Computed values

Compound, Symmetry, System, Theory, Remark, Result, experimental value
2H-WS₂, -, -, r²SCAN+rVV10, -, atomic volume 18 Å³/atom, volume 17.68 Å³/atom (diffraction)
orthorhombic TiPdAlAs, "Pmn2₁, #31", "(100) face, 5.4 Å film", PBE, -, mean nearest-neighbour (NN) spacing 2.463 Å; slab thickness d between the centres of the outermost atoms 4.409 Å; minimum interatomic distance 2.403 Å, -
rhombohedral ordered Cd₀.₅Hg₀.₅S₀.₅Te₀.₅, "R3m, #160", "(11-20) face, 4.4 Å film", r2SCAN, -, surface energy γ 0.2 J/m^2, -
gray antimony (Sb), -, -, PBE+D3(BJ), doubtful, electronic density of states near the Fermi level (within about 0.2 eV) 0.078 states/eV per atom, -
alpha-quartz SiO₂, "P3₂21, #154", "N dopant on an O site, 1 in 18", HSE06@PBE, -, theoretical maximum gap around the Fermi energy 3.722 eV; theoretical highest occupied to lowest unoccupied eigenvalue gap 2.885 eV; net spin magnetic moment per cell 1 Bohr magnetons; highest spin moment of any atom 0.283 Bohr magnetons, "undoped SiO2 (quartz, P3121): band gap 9.0 eV (approximate)"
trigonal Ta₂NbC₃, "P-3m1, #164", "(10-10) face, 10.8 Å film", LDA, -, electronic density of states near the Fermi level (within about 0.2 eV) 0.421 states/eV per atom, -
cubic ordered CdTe₀.₂₅S₀.₇₅, "P-43m, #215", -, Stillinger-Weber (force field), -, G_VRH 33.65 GPa; isotropic Young's modulus in the Voigt–Reuss–Hill (VRH) scheme 84.06 GPa; formation energy referenced to the F-43m phases of CdTe and CdS 33.92 meV/atom; Voigt-Reuss-Hill Poisson ratio ν_VRH 0.249; polycrystalline longitudinal sound velocity 4.406 km s⁻¹; transverse elastic wave velocity in the polycrystal 2.548 km s⁻¹, -
CsKH2F4, I422, -, PBE+D3, doubtful: the cell is unstable against strain in DFT, G_VRH 9.02 GPa; isotropic Young's modulus in the Voigt–Reuss–Hill (VRH) scheme 24.39 GPa; Voigt-Reuss-Hill Poisson ratio ν_VRH 0.352; polycrystalline longitudinal sound velocity 3.555 km s⁻¹; transverse elastic wave velocity in the polycrystal 1.698 km s⁻¹; θ_D from elastic constants 222.9 K, -